Computed values

Formula  Space group  System  Theory  Calculated band gap [eV]  experiment
lutetium niobate  Cmcm  -  HISS  6.64  -
Ta5Fe  P4/mmm  +2.4% biaxial strain in the (100) plane  LDA  0.00  -
CsMgBeCl₅  P1  -  HSE06  6.65  -
GaAl₂PAs₂  I-4m2  (001) in-plane biaxial strain of +1.2%  PBEsol  1.23  -
ZnSiN2  R3m  -  HSE06+D3(BJ)  2.09  -
vanadium digermanide  I4/mmm  under +1.8% shear between [001] and [110]  HSE06  0.00  -
K2YBiS4  P2/m  +2.25% uniaxial strain along [100], other dimensions held  HISS+SOC  2.51  -
boron monoselenide  R3m  -  r²SCAN+rVV10  2.03  -
Hf₂SnGeO₈  C222  -  AM05  3.12  -
In₇N₂P₄As  R3m  -  LDA  0.00  -
LaPd2Si  R-3m  -  HSE06  0.00  -
SnSbTe₃  P2₁/m  -  HSE12+SOC  0.00  -
GeSi3  Cmcm  -0.75% biaxial strain in the (001) plane  GFN1-xTB (tight binding)  0.26  -
InGaAl₄N₃P₃  Cm  uniaxial [100] strain of +3%, laterally clamped  r²SCAN0+SOC  1.72  -
zinc-blende MgSe  F-43m  +1.5% biaxial strain in the (001) plane  LDA  2.46  unstrained MgSe (zinc blende, F-43m): band gap 4.05 eV (300 K)
Mo₃S₂Se₃Te  Cm  -  HSE06+D3(BJ)  1.27  -
Rb3KS2  P-4m2  -  PBEsol+D3  2.14  -
SrPdBr6  R-3m  -  SCAN  0.55  -
BaMgZn  P4/nmm  -  HSE06  0.00  -
2H-SiC  P63mc  +0.8% biaxial strain in the (11-20) plane  HSE06  3.24  unstrained SiC (2H, P63mc): band gap 3.3 eV (indirect)
CaLuZn  I4mm  -  PBEsol  0.00  -
LaPbO₂Br  I4mm  (001) in-plane biaxial strain of +2%  HSE06  3.71  -
C2I4S2  P21/c  -  rVV10  1.21  -
Ti₆AuPd  Pm-3  -  HSE06  0.00  -
Zr₂TiGeO₈  Pmmm  -  HSE06  2.84  -
Cs₃Au₂I  Immm  -  HSE06  3.24  -
SnSTe  P-6m2  same cell size and shape as TiSTe  HSE06  0.00  -
GaPSiSe  P3m1  same cell size and shape as GaPSiS  r²SCAN+rVV10  0.73  -
L10 platinum manganese  -  -  HSE06  0.00  band gap 0 eV (metallic, no gap)
Ca₂CdIn  P4/mmm  -  HSEsol  0.00  -
Sc4AuCu3  P4/mmm  -  PBEsol  0.00  -
Mg₂CdZnSe₄  Cm  -  LDA  1.51  -